{"compound": "CdCl2", "space_group": "#58", "experiment": "CdCl2 (R-3m): band gap = 6.4 eV (single crystal, near-normal-incidence reflectance)", "method": "HSE06@PBE", "calculated smallest direct gap [eV]": 4.169}
{"compound": "Cd3HgS4", "space_group": "P-43m", "method": "RPBE+D3", "volume [Å³/atom]": 25.8}